Calculated properties

compound & space group & case & functional & remark & result & measured \\
\hline
Cu$_2$Ag$_3$Sn & Cmmm, no. 65 & - & PBEsol & - & mean atomic volume 16 A^3/atom & - \\
Ba$_2$FeF$_6$ & I4/mmm, no. 139 & spins alternating (101) planes & PBEsol & - & magnetic moment 0.0 μB per atom & - \\
Mg$_2$AlSi$_2$ & Immm, no. 71 & - & PBEsol & - & enthalpy of formation 0.0 eV atom⁻¹ & - \\
SrTeSe$_2$ & P4mm, no. 99 & - & PBEsol & - & G$_H$ 17.58 GPa; E$_{Hill}$ 46.42 GPa; elastic constant C$_{11}$ 121.6 GPa; elastic constant C$_{12}$ 41.85 GPa; elastic constant C$_{13}$ 6.10 GPa; elastic constant C$_{33}$ 66.48 GPa & - \\
Pd$_4$In$_2$SnSb & Pm, no. 6 & - & HSE06 & - & mean atomic volume 19 A^3/atom & - \\
FeCoPtNi & P2/m & +2% biaxial strain in the (100) plane & PBEsol & - & a 4.300 Å; length of lattice vector b 2.686 Å; cell length c 4.489 Å; density 12.43 g/cc; average nearest-neighbor distance ⟨d$_{NN}$⟩ 2.535 Å; min. Co–1NN distance 2.535 Å & - \\
CaZn$_2$O$_3$ & P3m1, no. 156 & - & GLLB-SC & - & conduction-band effective mass 0.33 mₑ & - \\
copper(II) metavanadate & P-1, no. 2 & - & HSE06 & - & maximum local spin moment 0.733 Bohr magnetons & ordered moment = 0.72 μB (triclinic, for Cu, 0 K, powder neutron diffraction with NMR extrapolation) \\
elpasolite cesium sodium scandium chloride & - & +2% biaxial strain in the (001) plane & LDA & doubtful: the result may have an error that comes from the set-up or the analysis & conduction-band effective mass 2.48 mₑ & - \\
CdZn$_3$Se$_2$Te$_2$ & R3m, no. 160 & - & MACE-MPA-0 (machine-learned potential) & - & elastic constant C$_{44}$ 16.69 GPa; Poisson's ratio (Voigt–Reuss–Hill average) 0.317; aggregate compressional wave velocity V$_P$ 3.670 km s⁻¹; transverse wave speed c$_T$ in a polycrystalline solid 1.899 km s⁻¹; θ$_D$ from elastic constants 207.7 K & - \\
Li2O & Pnma & at 8 GPa & MVS & - & directionally averaged hole effective mass (harmonic mean) 1.519 mₑ & - \\
SbAlPAs & Pmm2, no. 25 & - & MACE-MPA-0 (machine-learned potential) & - & mean atomic volume 26 A^3/atom & - \\
monoclinic ordered AgCuAl0.5In0.5GaSe2Te2 & C2, monoclinic & +1% biaxial strain in the (100) plane & r2SCAN & - & elastic strain energy 1.466 meV atom⁻¹; mean in-plane stress σ$_∥$ (positive = tensile) 0.912 GPa & - \\
Au$_2$Pt$_7$ & P-31m, no. 162 & on the lattice of Ru2Pt7 & PBEsol & - & elastic constant C$_{33}$ 491.1 GPa; elastic constant C$_{44}$ 64.55 GPa; Poisson's ratio (Voigt–Reuss–Hill average) 0.394; aggregate compressional wave velocity V$_P$ 4.486 km s⁻¹; transverse wave speed c$_T$ in a polycrystalline solid 1.874 km s⁻¹; θ$_D$ from elastic constants 257.9 K & - \\
Au2CoSn & F-43m & - & PBEsol & - & enthalpy of formation 0.2 eV atom⁻¹ & - \\
CH$_4$N$_2$Te & Pnma, no. 62 & - & DD-RSH-CAM & - & calculated E$_g$^dir 5.006 eV & - \\
Zr$_5$S$_4$Se$_6$ & C2/m, no. 12 & - & rev-vdW-DF2 & doubtful & conduction-band effective mass 0.50 mₑ & - \\
C3H20N4S10 & Fmm2 & at 0.5 GPa & HSE06+D3(BJ) & - & calculated band gap E$_g$ 2.5 eV & - \\
LiBSe$_2$ & I-42d, no. 122 & - & HSE06 & - & calculated band gap E$_g$ 2.8 eV & - \\
Ta4Ir & I4/m & - & PET-OMat-S (machine-learned potential) & - & enthalpy of formation -0.3 eV atom⁻¹ & - \\
RuBi$_2$ & Pnnm, no. 58 & - & HSE06 & - & lowest ω$_{opt}$(Γ) (< 0 if imaginary) 65.05 cm^-1 & - \\
Mn$_5$NiCo$_6$ & Cmmm, no. 65 & - & r2SCAN & - & density 8.137 g/cc; average nearest-neighbor distance ⟨d$_{NN}$⟩ 2.453 Å; a 4.037 Å; length of lattice vector b 12.14 Å; cell length c 5.721 Å; ⟨d⟩ from the Ni site to its 8 NNs 2.443 Å & - \\
NaTiSe$_2$ & C2/c, no. 15 & - & PET-OMat-S (machine-learned potential) & - & enthalpy of formation -1.1 eV atom⁻¹ & - \\
Ba$_3$Sr$_5$Ti$_8$O$_{24}$ & P4/mmm, no. 123 & +3% biaxial strain in the (110) plane & r2SCAN & - & ε$_⊥$ (normal to the (110) plane) -1.325 % & - \\